Calculated properties

Task: estimate the GFN1-xTB (tight binding) result for Ti3ZrO8 (P-4m2).
Answer: cell volume per atom 11.0 Å³/atom

Q: What does r2SCAN give for Sc2GaAlO6 (R3)?
A: The cell volume per atom is 10.4 Å³/atom.

Task: estimate the revPBE result for ZrS (P63/mmc).
Answer: cell volume per atom 17.9 Å³/atom
When ZrS (P4/nmm) is measured, the volume is 19.88 Å³/atom (diffraction).

Q: What does PBE give for Mn6AgGe4 (R-3m)?
A: The cell volume per atom is 14.1 Å³/atom.